Task: estimate the revPBE result for fluorite-type CoSi2 (space group Fm-3m).
Answer: softest optical mode frequency at q = 0 (negative if unstable) 320.4 1/cm

Q: What does WC give for GaB2PAs2 (space group P3m1)?
A: The calculated Eg (direct) is 1.262 eV.

Task: estimate the DFT-PBE result for TiTaSi2 (space group Pmmm).
Answer: electronic density of states near the Fermi level (within about 0.2 eV) 0.538 states/eV per atom and mean Fermi velocity ⟨vF⟩ 5.322 10⁵ m/s

Q: What does vdW-DF-C09 give for Ga2AlB3P6 (space group P3m1)?
A: The electronic density of states near the Fermi level (within about 0.4 eV) is 0.270 states/eV per atom.

Q: What does HSE06@PBE give for HfSnSi2O8 (space group Pm) (+3% biaxial strain in the (001) plane)?
A: The calculated Eg (direct) is 4.172 eV.

Q: What does PBE+D3 give for SrAl3Ga (space group Cmme)?
A: The volume per atom is 22.0 A^3/atom.

Q: What does DFT-PBE give for Al3Fe (space group Pm-3m) (-3.6% biaxial strain in the (110) plane) (remark: doubtful)?
A: The calculated electronic band gap is 0.00 eV.

Task: estimate the DFT-PBE result for PtCoOSe (space group R3m) (-3.6% biaxial strain in the (10-10) plane) (remark: doubtful).
Answer: strain energy per atom 36.35 meV/atom

Q: What does PBE+D3(BJ) give for ordered W0.5Mo0.5STe (space group P3m1) (+2.25% shear strain between [1-100] and [0001])?
A: The average nearest-neighbor distance is 2.541 Å, the shortest S–neighbor distance in the first coordination shell is 2.418 Å and the longest center-to-vertex distance in the S coordination polyhedron is 2.441 Å.

Task: estimate the DFT-r2SCAN result for HfWC2 (space group Pmm2).
Answer: ΔEf -0.13 eV atom⁻¹

Q: What does DFT-PBE give for TiTa2IrCo8 (space group Cm)?
A: The volume per atom is 12.2 A^3/atom.

Q: What does DFT-PBE give for MnFeB8 (space group C2/m)?
A: The mean bond length between the Mn site and its 12 nearest neighbours is 2.144 Å.

Q: What does DFT-PBEsol give for Ru2Si (space group Pnma)?
A: The ΔEf is -0.43 eV atom⁻¹.

Q: What does SevenNet-l3i5 (machine-learned potential) give for Nb5MoC3N3 (space group P3m1) (-1.5% biaxial strain in the (0001) plane)?
A: The strain energy per atom is 6.761 meV/atom and the average in-plane normal stress (+ tensile, − compressive) is -6.725 GPa.

In the lab, Ag2S (P21/c) shows a volume of 18.90 Å³/atom (diffraction).
Q: What does DFT-PBEsol give for silver sulfide (Ag2S) (space group Pn-3m)?
A: The volume per atom is 25.2 A^3/atom.

Q: What does DFT-r2SCAN give for Zn2Al5 (space group C2/m) (-1.5% biaxial strain in the (001) plane) (remark: doubtful)?
A: The strain energy per atom is 2.424 meV/atom.

Q: What does DFT-PBEsol give for Sr2TiBiO6 (space group P4/mmm)?
A: The electronic density of states near the Fermi level (within about 0.2 eV) is 0.093 states/eV per atom.

Task: estimate the DFT (LDA) result for YScLa2O6 (space group P-3m1).
Answer: calculated Eg (direct) 1.960 eV

Task: estimate the DFT-PBE result for ordered Rb0.5K0.5LaTe2 (space group C2/m) (+1.5% uniaxial strain along [001], other dimensions held).
Answer: average nearest-neighbor distance 3.361 Å, shortest K–neighbor distance in the first coordination shell 3.645 Å and longest center-to-vertex distance in the K coordination polyhedron 3.697 Å

Q: What does SevenNet-0 (machine-learned potential) give for MnFeAlSb (space group P21) (+1.5% uniaxial strain along [001])?
A: The strain energy per atom is 0.878 meV/atom and the σ_uniaxial (tensile > 0) is 1.363 GPa.

Q: What does DFT-PBEsol give for pyrochlore Lu2Ti2O7 (space group Fd-3m) (remark: without LO-TO splitting)?
A: The highest Γ-point phonon frequency is 787 1/cm.

Q: What does PBE+U give for K2AgFeF6 (space group Fm-3m) (+2% uniaxial strain along [111], other dimensions held) (remark: not the ground state)?
A: The maximum spin magnetic moment on a single atom is 4.347 μB.

Q: What does PET-MAD-S 1.6 (machine-learned potential) give for ordered BaSi0.5Ge0.5F6 (space group C2/m)?
A: The volume per atom is 13.5 A^3/atom.

Task: estimate the DFT-HSE06 result for Sc3Al2InN6 (space group Pmm2).
Answer: calculated Eg (direct) 2.159 eV